Calculated properties

SevenNet-l3i5 (machine-learned potential) gives AlAs2BGa2N2 (Pm) (m/n superlattice, m = 1, n = 1) a bulk modulus B of 74 GPa. PBEsol0 gives Ag2GaInSe4 (I-4) (m/n superlattice, m = 1, n = 1) a computed energy gap of 1.72 eV. Measurements on AgGa0.5In0.5Se2 (alloy, I-42d) find a band gap of 1.4 eV (optical transmission edge).